Simulation summary

Experimentally, BiMn2O5 (Pbam) has a bulk modulus of 138 GPa (synchrotron powder XRD in diamond anvil cell). revPBE predicts that BiMn2O5 (space group Pbam) has a compression modulus of 116 GPa.
r²SCANh predicts that TbPO4 (space group I41/amd) has an elastic stiffness constant C33 of 389 GPa, an elastic stiffness constant C44 of 76.5 GPa and an elastic stiffness constant C66 of 16.6 GPa.